Simulation summary

r2SCAN+U gives Cu2Si2O7 (space group R3) an E_form of -1.82 eV/atom.

DFT-r2SCAN predicts that orthorhombic BeCsS3V (space group C2221) has a volume per atom of 26.7 Å³ per atom.

r2SCAN+U gives orthorhombic CoF2 (space group Pbcn) a magnetic moment per atom of 0.00 μB/atom.

DFT-r2SCAN predicts that cubic AlBeMn2 (space group F-43m) has a volume per atom of 12.4 Å³ per atom.

DFT-r2SCAN predicts that orthorhombic Al2O3 (space group Amm2) has a ρ_calc of 2.74 g/cm³, a formation energy ΔEcp relative to the most competing phases of 75 meV per atom and a cohesive energy Ec of 6.37 eV/atom. When Al2O3 (corundum, R-3c) is measured, the density is 4 g/cm³ (ruby). When Al2O3 (hexagonal, R-3c) is measured, the cohesive energy is 6.342 eV per atom (0 K).

DFT-r2SCAN gives anatase-type O2Sn a volume per atom of 13.6 Å³ per atom. As measured, O2Sn (P42/mnm) has a volume of 11.91 Å³/atom (diffraction).

DFT-r2SCAN predicts that monoclinic As4CrV3Zr4 (space group P21/m) has a maximum on-site magnetic moment of 2.92 Bohr magnetons, a μ_0M_s of 0.00 T, a magnitude of the spin polarisation of the Fermi-level density of states of 0.00 % and a lowest energy among non-FM spin configurations, referenced to FM of -70 meV per magnetic atom.

r2SCAN+rVV10 gives PbZr3O2 (space group Pc) a volume per atom of 17.2 Å³ per atom.

DFT-HSE06 predicts that Cd2TeSe (space group P-4m2) has a calculated smallest valence-to-conduction band separation at the same k-point of 1.32 eV.

DFT-r2SCAN predicts that tetragonal N4Ti4V (space group I4/m) has an incompressibility of 225 GPa.

DFT-r2SCAN gives the (331) surface of RhCuZn2 (space group Fm-3m) a WF of 4.59 eV.

r2SCAN+rVV10 predicts that monoclinic CO5Zn3 (space group C2) has a volume per atom of 10.4 Å³ per atom.

r2SCAN+U predicts that Li8Mn3Sn4O15 (space group C2/m) has a ρ_calc of 5.05 g/cm³ and a formation energy ΔEcp relative to the most competing phases of 22 meV per atom.

r2SCAN+U predicts that trigonal BaMnNa2O8P2 (space group P-3m1) has a volume per atom of 12.8 Å³ per atom.

r2SCAN+rVV10 predicts that rhombohedral CrCuMgTe3 (space group R3m) has a ρ_calc of 5.95 g/cm³, a formation energy ΔEcp relative to the most competing phases of 92 meV per atom, a cohesive energy Ec of 3.35 eV/atom and an electronic density of states at the Fermi level N(EF) of 0.17 per eV per atom.

r2SCAN+rVV10 predicts that ScCr3As3 (space group P63/mmc) (remark: the magnetic order is undecided) has a magnetic moment per atom of 0.50 μB/atom.